Calculated properties

## Ba3Ti2O7 in No. 42, pressurized to 5 GPa
hybrid DFT (HSE06) results
theoretical band gap: 3.4 eV

## Cu3AuSn2 in P-3m1
HISS results
theoretical band gap: 0.0 eV

## MoSSe in Pnma
r2SCAN-L results
theoretical band gap: 0.0 eV
observed: MoSSe (P3m1): band gap 1.96 eV (film, 1 layer, 13 K, scanning tunnelling spectroscopy)

## CdSnZn2Te4 in No. 82
r2SCANh results
theoretical band gap: 1.0 eV

## Ba2LaTaO6 in No. 12
DFT (r2SCAN) results
theoretical band gap: 4.1 eV

## Ti6N in No. 162
WC results
theoretical band gap: 0.0 eV

## CrB-type YSi, -1.6% strain applied along the [100] axis
DFT-PBEsol results
theoretical band gap: 0.0 eV
observed: unstrained YSi (Cmcm): band gap 0 eV (metallic, no gap)

## montroydite (HgO) in Pnma, +1.12% shear strain between [100] and [001]
vdW-DF-cx results
remark: doubtful: it relaxed to a cell whose proportions differ from the given one's by over 8%
theoretical band gap: 0.4 eV
observed: unstrained HgO (Pnma): band gap 2.19 eV (photoconductivity)